Simulation summary

Within PET-MAD-S 1.6 (machine-learned potential), monoclinic ordered Si0.5Ge0.125Sn0.375 (#3) is found to have an incompressibility of 62 GPa.

tetragonal SnGe2O3 (#123) was studied in MACE-MPA-0 (machine-learned potential), where its volume equals 15.0 Å3/atom.

Within GGA-PBEsol, CdCl2 (Pnnm) (remark: without LO-TO splitting) is found to have a maximum zone-center phonon frequency (no LO-TO splitting) of 274 1/cm.

monoclinic Cd6MgSeTe6 (#8) was studied in GGA-PBEsol, where its hole effective mass mh* harmonically averaged over directions equals 0.155 m_0.

Within MACE-MPA-0 (machine-learned potential), cubic ErAuAl (#216) (remark: without LO-TO splitting) is found to have a maximum zone-center phonon frequency (no LO-TO splitting) of 198 1/cm.

Within MACE-MPA-0 (machine-learned potential), tetragonal AgTlI2 (#123) is found to have a formation energy per atom of -0.37 eV atom⁻¹.

orthorhombic Sb2TiAlO6 (#25) was studied in GGA-PBEsol, where its volume equals 12.1 Å3/atom.

Within GFN1-xTB (tight binding), wurtzite Si0.5Ge0.5 (-2.4% uniaxial deformation along [0001]) (remark: without LO-TO splitting) is found to have a maximum zone-center phonon frequency (no LO-TO splitting) of 346 1/cm. Experiment gives Si0.5Ge0.5 (diamond-type random alloy, Fd-3m) a highest zone-centre phonon of 490 cm⁻¹ (film, 300 K, Raman scattering).